First-principles data

Crystal	Space group	Method	Atomic volume [Å³/atom]	experiment
vacancy-ordered double perovskite Cs2PbCl6	-	DFT (PBE)	35.5	volume 31.57 Å³/atom (diffraction)
K2Li2GeO4	P-1	DFT (r2SCAN)	13.8	-
Ti2Sb	P63/mmc	DFT (PBEsol)	17.6	-
Fe3CoSi4	R3	DFT (r2SCAN)	10.8	-
ZrReTc	R3m	DFT (r2SCAN)	17.2	-
Zr3Rh3Sn2Bi	Imm2	DFT (r2SCAN)	21.4	-
CoAlF5	Immm	r²SCAN+U	11.6	-
ZnZrF6	R-3	DFT (r2SCAN)	14.7	-